Computed values

TaZrC₂ [P4/mmm] by r2SCAN => V/N 12 Å³/atom
Ga3AlPAs3 [Amm2], -1.6% uniaxial strain along [010] by PBE => directionally averaged hole effective mass (harmonic mean) 0.127 m0, strain energy 2.164 meV/atom, σ (uniaxial, tension positive) -1.831 GPa
AgNiLa [P6̄2m] by LDA => average DOS within approximately ±0.2 eV of the Fermi level 0.574 states/eV per atom
Zn₂Ta [P6₃/mmc], +1% biaxial strain in the (0001) plane by PET-MAD-S 1.6 (machine-learned potential) => strain energy 2.282 meV/atom, average of the two in-plane principal stresses (tension taken as positive) 2.509 GPa
PtCo₂Fe [Cm] by PBEsol => average DOS within approximately ±0.4 eV of the Fermi level 1.072 states/eV per atom, spin polarization ratio near the Fermi energy -59.94 %, largest local magnetic moment (spin contribution) 2.847 μ_B
ordered WGe₀.₅Si₁.₅ [Pm], -3% uniaxial strain along [001] by PBEsol => average DOS within approximately ±0.4 eV of the Fermi level 0.158 states/eV per atom, strain energy 19.31 meV/atom, σ (uniaxial, tension positive) -15.52 GPa
AlInPAs [Pmm2], -0.5% uniaxial strain along [001] by PBEsol (remark: without LO-TO splitting) => highest optical phonon frequency at Γ 400 1/cm
ordered Cd₀.₅Zn₀.₅O [R3m], +3% biaxial strain in the (10-10) plane, other dimensions held by PET-MAD-S 1.6 (machine-learned potential) => lowest Γ-point phonon frequency excluding acoustic modes (imaginary reported as negative) 70.93 1/cm
CrN [I4/mmm], +0.5% biaxial strain in the (001) plane by PBEsol => largest local magnetic moment (spin contribution) 2.161 μ_B, strain energy 0.688 meV/atom, average of the two in-plane principal stresses (tension taken as positive) 3.254 GPa; vs expt.: unstrained CrN (orthorhombic, Pnma): ordered moment 2.4 μB (for Cr)
Co₃Al₅ [Im3̄m] by MACE-MPA-0 (machine-learned potential) => bulk elastic modulus 156 GPa
ordered GaSe₀.₅S₀.₅ [P6₃mc] by r2SCAN => effective mass of electrons 0.44 m0
Ti₂SiC [P6̄m2] by LDA => ΔEf -0.6 eV/atom
VN [P6₃/mmc] by PW91 => V/N 9 Å³/atom; vs expt.: VN (Fm-3m): volume 8.82 Å³/atom (293 K, diffraction)
SnWS₃Se [P3m1] by PBE+D3(BJ) => mass per unit volume 6.565 g/cc, average distance from each atom to its closest neighbor 2.524 Å, a-axis length 3.398 Å, cell parameter along the c axis 12.08 Å, mean distance d_avg of the 6 nearest atoms from the Sn site 2.557 Å
VBiSe₄ [P6̄m2] by LAK => average DOS within approximately ±0.2 eV of the Fermi level 0.419 states/eV per atom, spin polarization ratio near the Fermi energy 21.67 %, largest local magnetic moment (spin contribution) 1.284 μ_B
MnNBr [P6̄m2], at 3 GPa by r2SCANh (remark: not the ground state) => largest local magnetic moment (spin contribution) 4.472 μ_B